{"compound": "BaAl(BO3)F2", "space_group": "No. 190", "method": "r2SCAN", "ΔEf [eV/atom]": -3.45}
{"compound": "perovskite NdCrO3", "method": "r2SCAN", "remark": "4f moments left out", "net spin moment [μB/atom]": 0.00}
{"compound": "La2Mn2Si2O", "space_group": "No. 137", "method": "r2SCAN", "ΔEf [eV/atom]": -1.25}
{"compound": "inverse Heusler Mn2NiSn", "method": "r2SCAN", "V/N [Å3/atom]": 14.8}
{"compound": "Be5Mn2Cr2S9", "space_group": "No. 119", "method": "r2SCAN", "net spin moment [μB/atom]": 0.00}
{"compound": "NdCr2AsO", "space_group": "No. 141", "method": "BEEF-vdW", "remark": "4f levels left out", "theoretical smallest direct gap [eV]": 0.36}
{"compound": "MnO", "space_group": "Pm-3n", "method": "r²SCAN+U", "strain ε of the best symmetry-retaining coincidence lattice with Fe(001) [%]": 1.3}
{"compound": "BaAl2O4", "space_group": "No. 182", "method": "HSE06", "theoretical bandgap energy [eV]": 5.61, "experiment": "BaAl2O4 (P63): band gap 5.8 eV (approximate)"}
{"compound": "BaMn2O3", "space_group": "No. 71", "method": "r2SCAN", "ΔEf [eV/atom]": -2.24}
{"compound": "Ba2FeF6", "space_group": "No. 139", "method": "r²SCAN+U", "ΔEf [eV/atom]": -3.64}
{"compound": "Heusler Ni2MnAl", "method": "PBE", "ΔEf [eV/atom]": -0.39, "experiment": "Ni2MnAl (alloy, Pm-3m): formation enthalpy -128 kJ/mol (high-temperature direct reaction calorimetry)"}
{"compound": "RbFe2F6", "space_group": "P42/mmc", "method": "r²SCAN+U", "largest local moment [Bohr magnetons]": 4.06, "magnetisation μ0M [T]": 0.00, "min(E_non-FM) − EFM [meV per magnetic atom]": -79}
{"compound": "NdMnSi", "space_group": "No. 129", "method": "r2SCAN", "remark": "4f moments left out", "largest local moment [Bohr magnetons]": 3.74, "magnetisation μ0M [T]": 0.00, "spin polarization ratio at the Fermi energy (absolute value) [%]": 0.0, "min(E_non-FM) − EFM [meV per magnetic atom]": -162, "experiment": "NdMnSi (Pmmn): ordered moment 2.97 μB (for Mn, 2 K, neutron powder diffraction)"}
{"compound": "Mn3Co13Be2Si2", "space_group": "P4/mmm", "method": "r2SCAN", "net spin moment [μB/atom]": 1.53}
{"compound": "SrSi(BO3)2", "space_group": "I-42d", "method": "HSE06", "theoretical smallest direct gap [eV]": 6.90}
{"compound": "Cr3WO6", "space_group": "R-3", "method": "r²SCAN+U", "net spin moment [μB/atom]": 0.00}
{"compound": "NaMn2AlO4", "space_group": "No. 121", "method": "r2SCAN", "largest local moment [Bohr magnetons]": 3.94, "magnetisation μ0M [T]": 0.00, "min(E_non-FM) − EFM [meV per magnetic atom]": -116}
{"compound": "Mn2IrTe", "space_group": "No. 129", "method": "r2SCAN", "min(E_non-FM) − EFM [meV per magnetic atom]": -237}
{"compound": "ordered MnAs0.5P0.5", "space_group": "No. 160", "method": "r2SCAN", "ΔEf [eV/atom]": -0.19}
{"compound": "B2 ZrCo", "method": "PBEsol", "modulus of elasticity in shear [GPa]": 37, "modulus of elasticity [GPa]": 101, "experiment": "shear modulus 49.2 GPa (polycrystal, 296 K, ultrasonic), Young's modulus 132 GPa (polycrystal, 296 K, ultrasonic)"}
{"compound": "LaMnSiH", "space_group": "No. 129", "method": "r2SCAN", "ΔEf [eV/atom]": -0.71}
{"compound": "Ti3V2Fe4Sn3", "space_group": "No. 164", "method": "r2SCAN", "ΔEf [eV/atom]": -0.13}
{"compound": "Ag2FeF6", "space_group": "P42/m", "method": "r²SCAN+U", "net spin moment [μB/atom]": 0.00}
{"compound": "BaSr2SiO5", "space_group": "No. 140", "method": "r2SCAN", "ΔEf [eV/atom]": -3.22}
{"compound": "NaMn2GaO4", "space_group": "No. 82", "method": "r2SCAN", "crystallographic density Dx [g cm⁻³]": 4.28, "energy relative to competing phases [meV/atom]": 50, "cohesive energy of the solid [eV/atom]": 4.65}
{"compound": "MnNiZn", "space_group": "No. 107", "system": "double counting: fixed, kelvin: 600", "method": "PBEsol+DMFT at 600 K with a fixed double counting, paramagnetic", "PM-state E_gap (DMFT) [eV]": 0.0, "max. long-lived local moment mz (DMFT, PM phase) [Bohr magnetons]": 3.4, "highest DMFT-calculated instantaneous local moment along the quantization axis [Bohr magnetons]": 3.56}
{"compound": "La2Mn2Co13Br2", "space_group": "No. 150", "method": "r2SCAN", "V/N [Å3/atom]": 17.0}
{"compound": "NaMgFeAs2", "space_group": "No. 156", "method": "r2SCAN", "lattice mismatch strain with Ni(111) for the best simple match that retains symmetry [%]": 1.1}
{"compound": "Mn5Ir2PtTe2", "space_group": "No. 129", "method": "PBE", "ΔEf [eV/atom]": -0.28}
{"compound": "LaCoO2F", "space_group": "P4/mmm", "method": "r2SCAN", "ΔEf [eV/atom]": -2.65}
{"compound": "2H-CuFeO2", "space_group": "P63/mmc", "method": "r²SCAN+U", "largest local moment [Bohr magnetons]": 4.00, "magnetisation μ0M [T]": 0.00, "experiment": "CuFeO2 (delafosite, R-3m): ordered moment 4.4 μB (for Fe); CuFeO2 (delafossite, rhombohedral, R-3m): saturation moment per atom 1.25 μB (powder, in a saturating field, 8 K, pulsed-field magnetization)"}
{"compound": "Mo3Mn4P4", "space_group": "Amm2", "method": "r2SCAN", "V/N [Å3/atom]": 13.9}